At the rev-vdW-DF2 level, spinel FeCr2S4 shows a mean atomic volume of 17 Å³ per atom. In the lab, it shows a volume of 17.83 Å³/atom (diffraction).
At the LDA level, half-Heusler MnPtSn shows a mean atomic volume of 18 Å³ per atom. Measurements on MnPtSn (F-43m) find a volume of 20.47 Å³/atom (diffraction).
At the vdW-DF3-opt2 level, antifluorite Li2Se in Fm-3m shows a mean atomic volume of 18 Å³ per atom. In the lab, it shows a volume of 18.05 Å³/atom (diffraction).
At the BEEF-vdW level, LaOBr in P4/nmm shows a mean atomic volume of 25 Å³ per atom. Experimentally, LaOBr (P4/nmm) has a volume of 21.31 Å³/atom (diffraction).
According to r²SCANh, full-Heusler Ru2HfSn has a mean atomic volume of 16 Å³ per atom.
According to r²SCAN+rVV10, fluorite UO2 has a mean atomic volume of 14 Å³ per atom. Experimentally, it has a volume of 13.63 Å³/atom (diffraction).
At the r2SCAN level, Tl2Cu2SnS4 in Ibam shows a mean atomic volume of 23 Å³ per atom. In the lab, it shows a volume of 22.58 Å³/atom (175 K, diffraction).
According to r²SCAN+D4, antifluorite Li2Te has a mean atomic volume of 23 Å³ per atom. In experiments on it, the volume is 22.93 Å³/atom (diffraction).
According to PET-OMATPES (a learned potential that was trained on r²SCAN), at its own relaxed structure and not DFT's, B2 ScCu in Pm-3m has a mean atomic volume of 17 Å³ per atom. In experiments on it, the volume is 17.26 Å³/atom (diffraction).
According to vdW-DF2, tetragonal PbTiO3 in P4mm (remark: it relaxed far from the starting structure) has a mean atomic volume of 15 Å³ per atom. In experiments on it, the volume is 12.62 Å³/atom (298 K, diffraction).
At the vdW-DF2 level, orthorhombic PdSe2 in Pbca shows a mean atomic volume of 26 Å³ per atom. In the lab, it shows a volume of 21.20 Å³/atom (diffraction).
According to r²SCANh, beta-PdH has a mean atomic volume of 9 Å³ per atom. When PdH (Fm-3m) is measured, the volume is 8.52 Å³/atom (diffraction).
At the PBE level, fersmite (CaNb2O6) shows a mean atomic volume of 13 Å³ per atom. In experiments on it, the volume is 12.41 Å³/atom (diffraction).
At the HSEsol level, rutile MnF2 in P42/mnm shows a mean atomic volume of 13 Å³ per atom. In the lab, it shows a volume of 13.11 Å³/atom (diffraction).
At the SCAN level, CsAg5Te3 in P42/mnm shows a mean atomic volume of 27 Å³ per atom. Experimentally, it has a volume of 27.51 Å³/atom (diffraction).
At the HSE06+D3 level, rocksalt SnTe shows a mean atomic volume of 30 Å³ per atom. Measurements on it find a volume of 31.11 Å³/atom (diffraction).
According to PET-OMATPES (a learned potential that was trained on r²SCAN), at its own relaxed structure and not DFT's, α-BeBr2 has a mean atomic volume of 28 Å³ per atom. Experiment gives BeBr2 (Ibam) a volume of 26.77 Å³/atom (diffraction).
At the r²SCAN, at 300 K with vibrations level, skutterudite RhAs3 shows a mean atomic volume of 19 Å³ per atom. Measurements on it find a volume of 18.86 Å³/atom (diffraction).
According to MS2, M'-YTaO4 has a mean atomic volume of 12 Å³ per atom. Experiment gives it a volume of 12.21 Å³/atom (diffraction).
At the revTPSS level, Sr(OH)2 in Pnma shows a mean atomic volume of 12 Å³ per atom.
At the optB88-vdW level, alpha-Sc shows a mean atomic volume of 24 Å³ per atom. When it is measured, the volume is 24.81 Å³/atom (diffraction).
At the PBE0 level, NaI in Fm-3m shows a mean atomic volume of 34 Å³ per atom. In the lab, NaI (Fm-3m) shows a volume of 33.90 Å³/atom (diffraction).
According to vdW-DF-cx, Cs5P5Se12 in P-4 has a mean atomic volume of 32 Å³ per atom. When it is measured, the volume is 33.46 Å³/atom (292 K, diffraction).
At the optB88-vdW level, tetragonal WSi2 in I4/mmm shows a mean atomic volume of 14 Å³ per atom. Experimentally, it has a volume of 13.48 Å³/atom (diffraction).
At the BEEF-vdW level, LaAl in Cmcm shows a mean atomic volume of 27 Å³ per atom.
According to r²SCANh, Heusler Ru2MnSi in Fm-3m has a mean atomic volume of 13 Å³ per atom.
According to r²SCAN+D3, distorted rutile MoO2 has a mean atomic volume of 11 Å³ per atom. Experimentally, it has a volume of 10.83 Å³/atom (diffraction).
At the vdW-DF-cx level, Ba2YInTe5 in Cmc21 shows a mean atomic volume of 35 Å³ per atom. In the lab, it shows a volume of 35.49 Å³/atom (153 K, diffraction).
At the vdW-DF-cx level, LiYF4 in I41/a shows a mean atomic volume of 12 Å³ per atom. Measurements on LiYF4 (I41/a) find a volume of 11.93 Å³/atom (diffraction).
At the r²SCAN+D3 level, CsCeCdSe3 in Cmcm shows a mean atomic volume of 33 Å³ per atom. Experimentally, CsCeCdSe3 (Cmcm) has a volume of 32.91 Å³/atom (153 K, diffraction).
At the rVV10 level, CaB4O7 in P21/c shows a mean atomic volume of 10 Å³ per atom.
At the PBE level, LaRhO3 in Pnma shows a mean atomic volume of 13 Å³ per atom. When LaRhO3 (Pnma) is measured, the volume is 12.43 Å³/atom (294 K, diffraction).